Within mBJ, Pb3HfZr2O9 (P4/mmm) (remark: doubtful) is found to have an electron effective mass of 0.35 electron masses. Within DFT-LDA, AlGa₂P₃ (Cc) is found to have a formation energy of -0.48 eV per atom. GeHfO₈SiZr (I4̄) (+2.25% strain along [100], no Poisson relaxation) was studied in GGA-PBE (remark: doubtful), where its energy relative to the unstrained cell equals 5.901 meV/atom. SSeSn₂ (P2₁/m) was studied in GW (G₀W₀@PBE), where its calculated band gap equals 0.86 eV. Ba2SnRuO6 (P4/mmm) was studied in SevenNet-0 (machine-learned potential), where its formation energy equals -1.99 eV per atom. Within DFT-LDA, In3SbSe3Te3 (Pm) is found to have a volume of 27.1 Å³ per atom. Ge₅N₈Si (F4̄3m) (-3% isotropic strain within the (001) plane) was studied in GGA-PBE (remark: doubtful), where its hole mass (harmonic mean over directions) equals 0.699 m_e and its energy relative to the unstrained cell equals 25.30 meV/atom. Within GGA-PBE, double perovskite Ca₃O₆W (+1.6% isotropic strain within the (001) plane) is found to have a longest distance from O to its first shell of neighbours of 1.964 Å and a strain normal to the (001) plane of -1.105 %. F₈HfTi (P2) was studied in SevenNet-l3i5+D3(BJ) (machine-learned potential), where its bulk modulus equals 15 GPa. Experimentally, CZr (Fm-3m) has a shear modulus of 178 GPa (B1, 300 K), a Young's modulus of 414 GPa (cubic), a C11 of 472 GPa (single crystal, 298 K, carbon-deficient, ZrC0.89 to ZrC0.94) and a C12 of 98.7 GPa (rock salt, single crystal). Within GGA-PBEsol, rock-salt CZr is found to have a density of states within about 0.2 eV of the Fermi level of 0.153 states/eV per atom, a mean Fermi velocity of 5.637 10⁵ m/s, a shear modulus (Hill average) of 172.9 GPa, a Young's modulus (Hill average) of 417.4 GPa, an elastic constant C11 of 504.5 GPa and an elastic constant C12 of 104.0 GPa. In the lab, InN (P63mc) shows a Knoop hardness of 1140 kgf/mm², or 11.18 GPa (wurtzite) and a Debye temperature of 660 K (298 K). In the lab, InN (P63mc) shows a C44 of 55 GPa (film, grazing-incidence inelastic x-ray scattering). wurtzite InN (P6₃mc) was studied in r²SCAN, where its elastic constant C44 equals 50.99 GPa, its Poisson's ratio (Hill average) equals 0.320, its Vickers hardness (empirical estimate) equals 8.581 GPa, its longitudinal speed of sound in a polycrystal equals 5.601 km/s, its transverse speed of sound in a polycrystal equals 2.883 km/s and its elastic Debye temperature equals 384.3 K. CoNd₂O₄ (I4/mmm) was studied in GGA-PBE, where its largest spin moment on one atom equals 2.978 μB. SiZr₂ (R3̄m) was studied in GGA-PBE, where its lowest optical phonon at the zone centre (negative if imaginary) equals 174.8 cm⁻¹. Cl₂CoP₂Ti₂ (Cm) was studied in r²SCAN (remark: doubtful: it includes the strain energy of another functional's geometry), where its formation energy equals -0.94 eV per atom. Within revPBE, GeHfO₄ (P4̄m2) is found to have a calculated band gap of 1.04 eV. stannite-type Cu₂HgSe₄Sn (shear strain of +1.5% between the [100] and [001] directions) was studied in GGA-PBE, where its energy relative to the unstrained cell equals 0.513 meV/atom and its shear stress equals 0.426 GPa.